compound, space group, case, theory, remark, result, experiment
Ge2As2Te5, "P-3m1, No. 164", at 0.5 GPa, rev-vdW-DF2, -, ΔV/V -1.134 %, -
FePdNi6, "P4/mmm, No. 123", +1.5% biaxial strain in the (001) plane, DFT (PBEsol), doubtful, magnetic moment 0.84 Bohr magnetons per atom, -
CdHgS2, "P3m1, No. 156", -, HSE06@PBE, -, theoretical minimum direct band gap 1.143 eV, -
hexagonal BN, -, +1% uniaxial strain along [0001], DFT-LDA, -, energy difference ΔE with respect to the unstrained lattice 0.030 meV atom⁻¹; applied uniaxial stress (σ > 0 for tension) 0.276 GPa, -
NiPdSi2, "P21, No. 4", at 8 GPa, DFT (PBEsol), -, atomic volume 12.1 A^3/atom, -
MgSnO2, "P4mm, No. 99", -, r2SCAN meta-GGA, doubtful: it includes the strain energy of another functional's geometry, heat of formation -1.89 eV/atom, -
NbCr, "R-3m, No. 166", -, revPBE, -, N(E) within ~0.2 eV of EF 1.132 states/eV per atom; ⟨vF⟩ 4.310 10⁵ m/s, -
Ag2ZnC4N4S4, "C2/c, No. 15", -0.75% uniaxial strain along [100], DFT (PBEsol), -, atomic volume 20.0 A^3/atom, "unstrained Ag2ZnC4N4S4 (C2/c): volume 19.50 Å³/atom (178 K, diffraction)"